First-principles data

SnGe₂S₃ (No. 139) / DFT-PBEsol / formation energy per atom -0.32 eV per atom
Mn₃Zn₂In (No. 123) / DFT-PBE / average volume per atom 14.9 Å³ per atom
MgCdCl₄, two-dimensional structure / DFT-PBE / minimum optical phonon frequency ω_min at the Γ point (imaginary modes negative) 68.83 cm^-1
Al4P2AsSb (Cm) / DFT-PBE / formation energy per atom -0.44 eV per atom
thallium monoiodide, two-dimensional structure, +1% equibiaxial in-plane strain / DFT-PBEsol (remark: without LO-TO splitting) / highest phonon wavenumber at q = 0 (without LO–TO splitting) 92 cm^-1
In₅Ga₂P₄As₃ (No. 160), +3% isotropic strain within the (112̄0) plane / DFT-PBE / strain energy per atom 15.99 meV atom⁻¹ / avg. in-plane stress (+ = tension) 3.210 GPa
Ba₂HfRuO₆ (No. 123) / WC (remark: not the ground state) / near-Fermi-level density of states (DOS, window half-width ≈ 0.2 eV) 0.402 states/eV per atom / electron spin polarization in an energy window around E_F 8.43 % / largest local spin magnetic moment μ_spin 0.786 μB
BaAl₂ZrO₆ (No. 155) / DFT-HSE06 / calculated VBM–CBM gap 4.59 eV
LuRe₂SiC (No. 63) / DFT-PBE / near-Fermi-level density of states (DOS, window half-width ≈ 0.2 eV) 0.437 states/eV per atom
LaRu₂P₂ (No. 139) / AM05 / near-Fermi-level density of states (DOS, window half-width ≈ 0.2 eV) 0.479 states/eV per atom
CsSn₂Cl₅ (No. 140), +2% isotropic strain within the (001) plane / DFT-PBE / unit-cell parameter a 8.393 Å / c-axis lattice parameter 15.35 Å / ρ 3.365 g/cc / mean NN distance 2.781 Å / min. Cs–1NN distance 3.705 Å / longest Cs bond length in the first coordination shell 3.836 Å [expt.: unstrained CsSn2Cl5 (I4/mcm): a = 8.153, c = 14.882 Å (diffraction structure refinement)]
GaAl₃P₂Sb₂ (No. 115), (001) plane strained biaxially by +3%, remaining dimensions unchanged / GW (G0W0@PBE) / calculated VBM–CBM gap 1.21 eV
TiWN₂ (No. 187), +1% isotropic strain within the (0001) plane / SevenNet-l3i5 (machine-learned potential) (remark: doubtful: it relaxed to a cell whose proportions differ from the given one's by over 8%) / strain energy per atom 2.839 meV atom⁻¹ / avg. in-plane stress (+ = tension) 4.662 GPa
PbSi₉ (No. 82) / DFT-PBE / elastic tensor component C13 50.67 GPa / elastic tensor component C33 133.1 GPa / elastic tensor component C44 65.20 GPa / Poisson's ratio (Voigt–Reuss–Hill average) 0.218 / speed of sound (longitudinal, polycrystalline) 6.564 km/s / polycrystalline shear wave velocity 3.941 km/s
hafnium zirconate (No. 11), -0.5% isotropic strain within the (010) plane / WC (remark: doubtful: the differences between the cells may be largely numerical noise or rounding) / direction-averaged hole mass m_h (harmonic mean) 1.201 m_0
BaGeSi (No. 160) / PET-OMAD-S (machine-learned potential) / bulk modulus B 46 GPa
TaPt₄S₁₀ (No. 12) / PBE+D3(BJ) / average volume per atom 18.2 Å³ per atom
Mg₂Cd₂SeTe₃ (No. 42), +1.6% isotropic strain within the (001) plane / DFT-PBEsol / average volume per atom 32.3 Å³ per atom
L12 Ni₃Mn (No. 221) / LAK / magnetic moment 1.39 μB per atom [expt.: saturation moment per atom = 1.1 μB (Cu3Au type, 0 K, ordered)]
Mn₃Ni₃BiP₂ (No. 174) / DFT (LDA) / near-Fermi-level density of states (DOS, window half-width ≈ 0.2 eV) 0.762 states/eV per atom / electron spin polarization in an energy window around E_F -14.86 % / largest local spin magnetic moment μ_spin 3.258 μB
Zr2GeSiO8 (I-4), -1.5% biaxial strain in the (110) plane / DFT-PBEsol / average volume per atom 10.0 Å³ per atom
Ni₃Hg₂Ga (No. 123), uniaxial strain ∥ [110]: +0.75% / DFT-PBE / near-Fermi-level density of states (DOS, window half-width ≈ 0.2 eV) 0.573 states/eV per atom / strain energy per atom 0.226 meV atom⁻¹ / tension-positive uniaxial stress 0.722 GPa
WFe (No. 65), uniaxial strain ∥ [001]: +1% / DFT-PBEsol / magnetic moment 0.00 μB per atom
Ti₃Mo₃C₂N₄ (No. 164) / PET-MAD-S 1.6 (machine-learned potential) / elastic tensor component C44 181.9 GPa / Poisson's ratio (Voigt–Reuss–Hill average) 0.244 / speed of sound (longitudinal, polycrystalline) 8.570 km/s / polycrystalline shear wave velocity 4.986 km/s / Debye temperature from elastic constants 759.5 K
Mo2Co (Fm-3m) / DFT-r2SCAN (remark: not the ground state) / near-Fermi-level density of states (DOS, window half-width ≈ 0.2 eV) 0.962 states/eV per atom / ⟨v_F⟩ 4.263 10⁵ m/s / electron spin polarization in an energy window around E_F -14.81 %
Sr₂MnAlO₆ (No. 123), fixed Sr₂MnFeO₆ cell / DFT-PBEsol / mean NN distance 2.034 Å / average distance from the Al site to its 6 nearest neighbors 1.918 Å
Gd₃Zn₂Si₃ (No. 63) / PBE+U / average volume per atom 20.3 Å³ per atom
scandium orthoniobate (No. 119) / DFT-PBE / direction-averaged hole mass m_h (harmonic mean) 1.899 m_0
MnFe₂Pd₄Ni₅ (No. 25), -2% isotropic strain within the (001) plane / DFT-PBEsol / average volume per atom 12.1 Å³ per atom
hcp Ir (P63/mmc), -2% biaxial strain in the (0001) plane / DFT-PBE / minimum optical phonon frequency ω_min at the Γ point (imaginary modes negative) 116.4 cm^-1
WMoSe₂Te₂ (No. 187) / DFT (LDA) (remark: doubtful: it includes the strain energy of another functional's geometry) / formation energy per atom -0.34 eV per atom
Pb₃S₂Se (No. 164) / DFT-PBE (remark: doubtful) / CBM effective mass 0.14 m_0